First-principles data

With r2SCAN+rVV10, we obtain for ScBO (space group P-3m1) a V/N of 12 Å3/atom.

Calculations on In4Nb7Mo5O24 (space group Pm) with r²SCAN yield a V/N of 15 Å3/atom.

With HSE06+D3, we obtain for orthorhombic Li2CdGeSeS3 (space group Pmn21) a V/N of 21 Å3/atom.

Calculations on rhombohedral Ir5Al4Si (space group R-3m) with r²SCAN yield a V/N of 13 Å3/atom.

With r²SCAN, we obtain for La3ScNi4 (space group Pm) a V/N of 21 Å3/atom.

With revTPSS, we obtain for monoclinic KHf4Nb2N9 (space group C2) a V/N of 16 Å3/atom.

With r2SCAN+D4, we obtain for trigonal AlSbO3(SeO3) (space group P3) a V/N of 11 Å3/atom.

Calculations on triclinic Ag6Mn5FeF36 (space group P-1) with r2SCAN+U yield a V/N of 13 Å3/atom.

With HSE06+D3, we obtain for rhombohedral MgIn2Te4 (space group R-3m) a V/N of 32 Å3/atom.

Calculations on rhombohedral Mn2InSbO6 (space group R3) with r2SCAN+U yield a V/N of 12 Å3/atom.

With PBE0, we obtain for α-Al2O3 a V/N of 8 Å3/atom. Experimentally, it has a volume of 8.47 Å³/atom (diffraction).

Calculations on monoclinic AuHf8C4PBr7 (space group Cm) with r²SCAN yield a V/N of 21 Å3/atom.